ordered InAs0.5Sb0.5 [No. 156] / PBEsol / lattice constant a: 4.435 Å / lattice constant c: 7.302 Å / density: 5.690 g/cm³ / mean distance to the nearest neighbour: 2.681 Å / shortest distance between two atoms: 2.638 Å
ordered CdS0.5Se0.5 [No. 156], Sb at the Se position (Sb_Se) (site 1 of 3), 1 out of 9 / r2SCAN / lattice constant a: 4.249 Å / lattice constant c: 21.06 Å / mean distance from the doped site to its 4 nearest neighbours: 2.748 Å / change in volume per atom: 1.120 %
trirutile iron tellurate / PBE (remark: not the ground state) / lattice constant a: 4.676 Å / lattice constant c: 8.961 Å; vs measured: a = 4.606, c = 9.092 Å (diffraction)
NbHf4N5 [No. 166], Ta at the Hf position (Ta_Hf) (site 1 of 2), 25% Ta-doped / r2SCAN / lattice constant a: 3.166 Å / lattice constant c: 38.62 Å / mean distance from the doped site to its 6 nearest neighbours: 2.234 Å / change in volume per atom: -1.544 %
yttrium monoselenide (YSe) [No. 139], ε_biaxial = -2.4%, strain plane (001) / PBEsol / lattice constant a: 3.928 Å / lattice constant c: 5.719 Å
ordered SnS0.75Se1.25 [No. 6], As at the S position (As_S) (site 1 of 3), 1 out of 6 / r2SCAN+D3(BJ) / lattice constant a: 5.900 Å / lattice constant b: 3.815 Å / lattice constant c: 13.14 Å / mean distance from the doped site to its 3 nearest neighbours: 2.706 Å / change in volume per atom: -2.047 %
Cs2AgYCl6 [Fm-3m], Ce substituting for Y, 1 in 4 / PBEsol / lattice constant a: 10.62 Å / mean distance from the doped site to its 6 nearest neighbours: 2.703 Å / change in volume per atom: 1.437 %
In2S3 [R-3c], P substituting for S, 1 in 18 / PBE / lattice constant a: 6.679 Å / lattice constant c: 17.97 Å / mean distance from the doped site to its 4 nearest neighbours: 2.667 Å / change in volume per atom: 0.633 %
2H-silicon carbide [No. 186] / PBEsol / lattice constant a: 3.078 Å / lattice constant c: 5.051 Å / density: 3.214 g/cm³ / mean distance to the nearest neighbour: 1.884 Å / shortest distance between two atoms other than H: 1.884 Å; vs measured: a = 3.081, c = 5.039 Å (α, wurtzite), density = 3.2 g/cm³ (2H wurtzite, single crystal, X-ray density, X-ray diffraction)
Ti5CN4 [No. 87] / PBE / lattice constant a: 6.748 Å / lattice constant c: 4.262 Å
MgH2 [Imma] / PBEsol / lattice constant a: 3.827 Å / lattice constant b: 6.197 Å / lattice constant c: 8.458 Å
ordered Ge0.25Si0.75O2 [No. 5], Ga at the Si position (Ga_Si) (site 2 of 2), 1 out of 6 / PBE / lattice constant a: 7.310 Å / lattice constant b: 7.282 Å / lattice constant c: 7.114 Å / mean distance from the doped site to its 4 nearest neighbours: 1.832 Å / change in volume per atom: 2.689 %
TiHf3CN3 [No. 99], Nb at the Hf position (Nb_Hf) (next to 4 C and 2 N), 16.7% Nb-doped / PBE / lattice constant a: 3.175 Å / lattice constant c: 8.981 Å / mean distance from the doped site to its 6 nearest neighbours: 2.255 Å / change in volume per atom: -1.319 %
GaAlAs2 [Pmn21], Zn substituting for Ga, 1 in 8 / PBE / lattice constant a: 4.063 Å / lattice constant b: 8.125 Å / lattice constant c: 5.750 Å / mean distance from the doped site to its 4 nearest neighbours: 2.469 Å / change in volume per atom: -0.259 %
SnHfS2Se2 [No. 6] / PBE+D3(BJ) / lattice constant a: 5.967 Å / lattice constant b: 3.675 Å / lattice constant c: 6.538 Å / density: 6.015 g/cm³ / mean distance to the nearest neighbour: 2.583 Å / β of the conventional cell: 91.07 °
L12 InLa3 [No. 221] / PBE / lattice constant a: 5.077 Å / density: 6.743 g/cm³ / mean distance to the nearest neighbour: 3.590 Å / shortest distance between two atoms: 3.590 Å; vs measured: a = 5.075 Å (ordered Cu3Au type)